CsPbCl3 [R3m], -1% biaxial strain in the (0001) plane; GW (G0W0@PBE); calculated band gap Eg: 3.24 eV
monoclinic ordered In0.5Ga0.5N [Cm], +3% uniaxial strain along [001]; PBE0@PBE; calculated band gap Eg: 2.08 eV; vs lab value: In0.5Ga0.5N (alloy, wurtzite, P63mc): band gap = 1.75 eV (film, 295 K, optical absorption)
tetragonal ordered Cd0.5Hg0.5Se [P-4m2], -0.5% biaxial strain in the (001) plane; WC; calculated band gap Eg: 0.00 eV
rhombohedral ordered Sc0.6In0.4N [R-3m], +0.75% biaxial strain in the (0001) plane; PBE+rVV10L; calculated band gap Eg: 1.24 eV
monoclinic GeHf2N4 [Pm]; HSE06@PBE; calculated band gap Eg: 2.71 eV
cubic CdAl2S4 [Fd-3m], on the lattice of ZnAl2S4; HSE06@PBE; calculated band gap Eg: 3.53 eV; vs lab value: unstrained CdAl2S4 (tetragonal, I-4): band gap = 4.2 eV (approximate)
La5Pb3 [P63/mcm]; RPBE; calculated band gap Eg: 0.00 eV
WS2, sheet; HSE06@PBE; calculated band gap Eg: 2.34 eV